{"formula": "molybdenum trioxide-II", "case": "under uniaxial strain of +1.5% in the [001] direction", "xc": "optB88-vdW", "E(ε) − E(0) [meV/atom]": 0.389, "σ (uniaxial, tension positive) [GPa]": 0.400}
{"formula": "AuBaCaLa2", "sg": "P4/mmm", "xc": "r²SCAN", "out-of-plane (c-axis) ρλ product [10⁻¹⁶ Ω m²]": 22.29}
{"formula": "AlSc2", "sg": "I4/mmm", "xc": "HSE06", "DOS near EF (about ±0.2 eV) [states/eV per atom]": 0.732, "⟨vF⟩ [10⁵ m/s]": 3.623}
{"formula": "AgAuNiSr", "sg": "R3m", "xc": "HSE06", "cell volume per atom [Å³ per atom]": 23.0}
{"formula": "ZrVBi", "sg": "I4/mmm", "xc": "GGA-PBEsol", "enthalpy of formation [eV per atom]": -0.13}
{"formula": "fluorite-type strontium chloride", "xc": "rVV10", "cell volume per atom [Å³ per atom]": 28.4, "measured": "volume 28.30 Å³/atom (diffraction)"}
{"formula": "WZrO4", "sg": "Imm2", "xc": "GGA-PBEsol", "DOS near EF (about ±0.2 eV) [states/eV per atom]": 0.641, "GH [GPa]": 12.42, "E_VRH [GPa]": 36.11, "ν_VRH": 0.454, "speed of sound (longitudinal, polycrystalline) [km/s]": 5.574, "vt (polycrystal) [km/s]": 1.621}
{"formula": "Fe3Pt8Ru", "sg": "C2/m", "xc": "SevenNet-l3i5 (machine-learned potential)", "remark": "not the ground state; doubtful: it relaxed to a cell whose proportions differ from the given one's by over 8%", "bulk elastic modulus [GPa]": 255}
{"formula": "InMgN2V4", "sg": "P-6m2", "xc": "GGA-PBEsol", "C33 [GPa]": 262.4, "C44 [GPa]": 89.65, "ν_VRH": 0.226, "speed of sound (longitudinal, polycrystalline) [km/s]": 6.745, "vt (polycrystal) [km/s]": 4.014, "Debye characteristic temperature from elastic data [K]": 567.0}
{"formula": "In2N4SnZn", "sg": "I-42m", "xc": "LDA", "bulk elastic modulus [GPa]": 144}
{"formula": "As4BeCdGe2", "sg": "I-4", "case": "under uniaxial strain of -2% in the [001] direction", "xc": "rev-vdW-DF2", "calculated bandgap energy [eV]": 0.37}
{"formula": "Ga3Mg2SiY6", "sg": "I4mm", "case": "-2.4% isotropic strain within the (001) plane", "xc": "HISS", "DOS near EF (about ±0.4 eV) [states/eV per atom]": 0.452, "E(ε) − E(0) [meV/atom]": 8.499, "half-trace of the in-plane stress tensor (compression negative) [GPa]": -2.109}
{"formula": "La3C2", "sg": "P-3m1", "xc": "MS-B86bl", "cell volume per atom [Å³ per atom]": 25.9}
{"formula": "S4VY", "sg": "P-1", "case": "external pressure of 3 GPa", "xc": "DD-RSH-CAM", "calculated direct band gap [eV]": 2.554}
{"formula": "BIn2P3", "sg": "I-4m2", "case": "under uniaxial strain of +3% in the [001] direction, other dimensions fixed", "xc": "TPSS", "E(ε) − E(0) [meV/atom]": 7.843, "σ (uniaxial, tension positive) [GPa]": 4.288}
{"formula": "RuSi (ruthenium monosilicide)", "sg": "C2/m", "xc": "GAM", "DOS near EF (about ±0.2 eV) [states/eV per atom]": 0.654, "⟨vF⟩ [10⁵ m/s]": 3.313}
{"formula": "AlBiGaP", "sg": "Pmm2", "xc": "BLYP", "cell volume per atom [Å³ per atom]": 28.4}
{"formula": "KTaF6 (potassium hexafluorotantalate)", "sg": "Fm-3m", "xc": "LDA", "remark": "without LO-TO splitting", "maximum zone-center phonon frequency (no LO-TO splitting) [1/cm]": 714}
{"formula": "MgCdO2", "sg": "R3m", "case": "at 2 GPa", "xc": "r²SCAN", "remark": "doubtful", "⟨ε∞⟩": 3.979, "polarization-averaged long-wavelength refractive index": 1.995}
{"formula": "Ba2NF", "sg": "R-3m", "case": "+2.4% biaxial strain in the (0001) plane", "xc": "vdW-DF2", "E(ε) − E(0) [meV/atom]": 7.432, "half-trace of the in-plane stress tensor (compression negative) [GPa]": 2.107}
{"formula": "Cr5Ga2Zr", "sg": "P-4m2", "xc": "HSE06", "remark": "without LO-TO splitting", "maximum zone-center phonon frequency (no LO-TO splitting) [1/cm]": 365}
{"formula": "C4Cr2SiTi", "sg": "P3m1", "xc": "HSE06", "calculated bandgap energy [eV]": 0.00}
{"formula": "GaSSeTl", "sg": "C2/m", "case": "under uniaxial strain of +3% in the [100] direction, other dimensions fixed", "xc": "HSE06", "calculated direct band gap [eV]": 1.390}
{"formula": "HfNbTa", "sg": "Imma", "xc": "HISS+SOC", "cell volume per atom [Å³ per atom]": 19.9}